Simulation summary

| Formula | Symmetry | Case | expt. | Theory | Mean atomic volume [Å3/atom] |
|---|---|---|---|---|---|
| AuZn3 | Pm-3m | - | AuZn3 (Pm-3n): volume = 15.43 Å³/atom (diffraction) | r2SCAN+rVV10 | 14.6 |
| Al$_4$N$_3$P | Cm | - | - | PBEsol | 12.6 |
| LuLaNSeF | C2/m | - | - | PET-MAD-S 1.6 (machine-learned potential) | 20.5 |
| Lu$_2$MgGeO$_6$ | R$\bar{3}$ | - | - | PET-OMat-S (machine-learned potential) | 11.3 |
| Ga$_2$Cu$_2$STe$_3$ | C2 | - | - | MS1 | 24.8 |
| Sn$_2$CdPbSe$_4$ | C2/m | - | - | PBEsol | 25.9 |
| W$_5$Ta$_3$ | Im$\bar{3}$m | - | - | OFR2 | 16.4 |
| SiSSe | Ima2 | at 6 GPa | - | r2SCAN+D3(BJ) | 21.1 |
| Ti$_2$Ge | I4/mcm | - | - | PET-OMat-S (machine-learned potential) | 16.4 |
| Mg8Cu2AlZn | P422 | - | - | MS-PBEl | 19.4 |
| HgInF$_3$ | Pm$\bar{3}$m | - | - | r2SCAN | 18.7 |
| TiNbN | P31m | - | - | r2SCAN | 12.8 |
| Be$_2$Ge$_2$PBi$_2$As | P1 | - | - | PET-OMat-S (machine-learned potential) | 23.5 |
| cubic diamond (C) | - | - | volume = 5.67 Å³/atom (diffraction) | LDA | 5.5 |
| TiMgO$_3$ | Pm$\bar{3}$m | - | TiMgO3 (R-3): volume = 10.25 Å³/atom (diffraction) | LDA+U | 10.8 |
| CaK$_2$IBr$_3$ | Cm | +1% uniaxial strain along [010] | - | MS0 | 36.0 |
| Li2CaOS | P4/mmm | - | - | BLYP | 15.1 |
| Si$_2$CGe | Pmm2 | - | - | optB86b-vdW | 15.7 |
| baddeleyite-type TiO$_2$ | P2$_1$/c | - | volume = 8.68 Å³/atom (diffraction) | LDA+U | 9.6 |
| GaInAlBAs$_4$ | Pm | at 6 GPa | - | PET-OMat-S (machine-learned potential) | 20.6 |
| Ni$_2$PtMo | I4/mmm | - | - | PBEsol | 12.7 |
| PdSrO$_3$ | P6$_3$mc | - | - | PBEsol+U | 13.6 |
| InSbO3 | R3m | at 1.5 GPa | - | LDA | 14.8 |
| cotunnite-type CaH$_2$ | - | - | volume = 11.98 Å³/atom (diffraction) | PBEsol | 11.4 |